Simulation summary

pyrochlore indium germanate by hybrid DFT (HSE06) -> volume per atom 10.4 A^3/atom [experiment: In2Ge2O7 (C2/m): volume 12.73 Å³/atom (300 K, diffraction)]
cubic lead magnesium tungstate by hybrid DFT (HSE06) -> calculated band gap 3.52 eV
orthorhombic Y3RhGa3 intermetallic (Cmcm), (001) facet by RPBE (remark: on the second side of (001), next to Y) -> Ea(N2(g) dissociative adsorption, RPBE) 0.30 eV
cubic La31Ti intermetallic (Pm-3m) by DFT (r2SCAN) -> theoretical density 6.07 g/cm3, cohesive energy 3.93 eV/atom, total density of states (TDOS) at EF 1.21 per eV per atom
tetragonal zirconium molybdenum nitride ZrMoN (P4/nmm) by DFT-PBEsol -> volume per atom 13.2 A^3/atom
Ti2Mo4Si5 (Ibam), (001) surface by RPBE -> DFT-RPBE adsorption energy E_ads of O -1.28 eV, DFT-RPBE adsorption energy E_ads of C 0.94 eV, DFT-RPBE ΔΔE_ads(C − O) 2.22 eV
Zn2Mo3O8 (P63mc), V on Mo's site by r2SCAN, against HSE06's band edges -> depth of the donor charge transition level from the CBM 1.98 eV, acceptor level position above Ev 1.59 eV, energy separation between the deepest defect level and the nearest band edge 1.33 eV, defect-related photoluminescence (PL) peak energy 1.03 eV, classical energy barrier to non-radiative capture at the defect 0.47 eV
TaBe2 (Fd-3m) by DFT (r2SCAN) -> theoretical density 9.59 g/cm3, decomposition energy (negative if stable) 31 meV per atom, cohesive energy 5.40 eV/atom, total density of states (TDOS) at EF 0.41 per eV per atom [experiment: density 9.577 g/cm³ (X-ray density)]
orthorhombic CaIrIn2 intermetallic (Cmcm), (170) facet by DFT (r2SCAN) -> workfunction 3.30 eV
monoclinic Bi3TiNbO9 (bismuth titanium niobate) (P21), (10-1) facet by DFT (r2SCAN) -> surface energy 0.77 J/m^2
cubic calcium aluminum oxide Ca3AlO (Pm-3m), (100) facet by DFT (r2SCAN) -> surface energy 0.78 J/m^2
triclinic calcium zinc vanadium oxide CaZn15V16O48 (P1) by r2SCAN+U (remark: the magnetic order is undecided) -> magnetic moment per atom 0.20 μB/atom
orthorhombic Pd3Ag4 intermetallic (Immm), (110) facet by DFT (r2SCAN) -> workfunction 4.80 eV
MgPSe2S (C2/m) by the RPA on parting layers (on PBEsol's orbitals, with r2SCAN+rVV10's spacing and relaxation) -> ACFDT-RPA exfoliation energy E_exf 13.0 meV Å⁻²
monoclinic yttrium iron chromium oxide Y2FeCrO6 (P21/c), neutral O vacancy (VO) by DFT (r2SCAN) -> vacancy-induced change in total magnetic moment 0.00 Bohr magnetons
cubic lanthanum gold chloride La3AuCl3 (I4132), (100) facet by DFT (r2SCAN) (remark: on (100), C next to La, H to Au and La) -> activation barrier Ea for dissociative adsorption of CH4(g) calculated with the r2SCAN functional 0.735 eV, Ea(CH4* dissociation, r2SCAN) 0.96 eV, TS energy for CH4 bond scission calculated with the r2SCAN meta-GGA 0.73 eV, r2SCAN dissociative adsorption energy of CH4 (adjacent fragments) -0.74 eV